Simulation summary

- MgTe [R3m], at 0.5 GPa: DFT (r2SCAN) volume 33.3 Å³ per atom [measured: MgTe (P63mc) at ambient pressure: volume 33.00 Å³/atom (diffraction)]
- Sn2SeTe [Pmmn], on the lattice of Pb2SeTe: DFT (r2SCAN) mean distance to the nearest neighbour 2.963 Å, mean distance from the Sn site to its 6 nearest neighbours 3.187 Å
- ordered InSb₀.₂₅As₀.₇₅ [Pm3̄m, No. 221]: DFT (r2SCAN) volume 24.4 Å³ per atom
- Ta7Al [Cmmm], on the lattice of V7Al: DFT (PBEsol) resistivity at 300 K 18.1 μΩ cm
- Mg₂Cd₄S₃Se₃ [Cm, No. 8], same cell size and shape as Mg₂Pb₄S₃Se₃: hybrid DFT (HSE06) lowest optical phonon at the zone centre (negative if imaginary) -48.89 cm⁻¹
- WMoRu [P4/nmm, No. 129], same cell size and shape as NbMoRu: DFT (r2SCAN) resistivity times mean free path, ρλ (along c) 34.60 10⁻¹⁶ Ω m²
- SrGa₂S₄ [I422, No. 97]: rev-vdW-DF2 energy of formation -1.25 eV per atom
- infinite-layer CaCuO₂: r2SCAN+D3(BJ) volume 11.4 Å³ per atom
- ordered CdS₀.₆Te₀.₄ [I4̄m2, No. 119], uniaxially strained by -1.5% along [001]: PET-OMAD-S+D3(BJ) (machine-learned potential) energy relative to the unstrained cell 0.344 meV/atom, uniaxial stress, positive in tension -0.244 GPa
- Al₄AsBi₃ [Pmm2, No. 25]: DFT (r2SCAN) calculated band gap 0.24 eV
- Sn₆SiGe₅ [Cm, No. 8]: hybrid DFT (HSE06) shear modulus (Hill average) 38.47 GPa, Young's modulus (Hill average) 93.77 GPa, highest zone-centre vibration of the computed cell 374.4 cm⁻¹, energy of mixing from SnGe and SnSi in the Imm2 structure -0.714 meV/atom, Poisson's ratio (Hill average) 0.219, Vickers hardness (empirical estimate) 5.809 GPa
- Mg3NiO4 [Pm-3m], +3% uniaxial strain along [110], other dimensions held: r2SCAN+rVV10 calculated band gap 2.75 eV
- ordered BeZn₀.₅Cd₀.₅Te₂ [Pc, No. 7]: SevenNet-0 (machine-learned potential) lowest optical phonon at the zone centre (negative if imaginary) 39.28 cm⁻¹
- ZnAl₂Te₄ [Fd3̄m, No. 227]: DFT (PBEsol) energy of formation -0.37 eV per atom
- HfPtSi [F-43m]: PET-MAD-S 1.6+D3(BJ) (machine-learned potential) (remark: without LO-TO splitting) top optical phonon 285 cm⁻¹
- β-cristobalite SiO₂ [I4̄2d, No. 122]: r2SCAN0 calculated band gap 8.66 eV [measured: SiO2 (phase not stated): band gap 8.6 eV]
- Na₂HgSiS₄ [I4̄2m, No. 121]: hybrid DFT (HSE06) volume 24.4 Å³ per atom
- Mg₅ZnS₃Se₃ [R3, No. 146]: DFT (r2SCAN) volume 23.9 Å³ per atom
- TlSnBr₃ [R3c, No. 161]: DFT (PBEsol) lattice constant a 7.936 Å, lattice constant c 19.91 Å, density 5.165 g/cm³, mean distance to the nearest neighbour 2.964 Å, mean distance from Tl to its 6 nearest neighbours 3.315 Å
- KLiZnSe₂ [I4̄m2, No. 119]: DFT (r2SCAN) density 3.855 g/cm³, mean distance to the nearest neighbour 2.714 Å, lattice constant a 4.101 Å, lattice constant c 13.80 Å, mean distance from the Se site to its 4 nearest neighbours 2.512 Å
- Pb5HgTe6 [C2/m]: DFT (PBEsol) volume 32.4 Å³ per atom
- ScBN2 [P2/m]: DFT-LDA density of states within about 0.4 eV of the Fermi level 0.126 states/eV per atom
- Zr2Nb2CN3 [Cmmm]: DFT (PBEsol) bulk modulus 280 GPa
- half-Heusler MgPtSb [F4̄3m, No. 216]: DFT (PBEsol) bulk modulus 103 GPa
- ScGa2AlN4 [P-4m2], -2% biaxial strain in the (110) plane: DFT (r2SCAN) energy relative to the unstrained cell 7.156 meV/atom, mean in-plane stress, positive in tension -4.806 GPa
- ordered Ti₂In₀.₅Al₀.₅C [P6̄m2, No. 187]: PET-MAD-S 1.6 (machine-learned potential) volume 14.4 Å³ per atom
- Ti3InN [Pm-3m], +4.5% uniaxial strain along [001]: SCAN volume 14.7 Å³ per atom
- BeAg₂GeTe₃Se [P1, No. 1]: mTASK calculated smallest direct gap 1.292 eV
- YGaO₃ [R3̄c, No. 167], same cell size and shape as LaGaO₃: DFT (r2SCAN) (remark: without LO-TO splitting) top optical phonon 643 cm⁻¹
- Zr₆In₂N [Fm3̄m, No. 225], same cell size and shape as Ti₆In₂N: hybrid DFT (HSE06) calculated band gap 0.00 eV
- PbSi₃ [P4̄m2, No. 115]: DFT-LDA volume 23.6 Å³ per atom
- MgCu₂O₃ [Pmmn, No. 59]: TM volume 9.8 Å³ per atom [measured: volume 9.94 Å³/atom (diffraction)]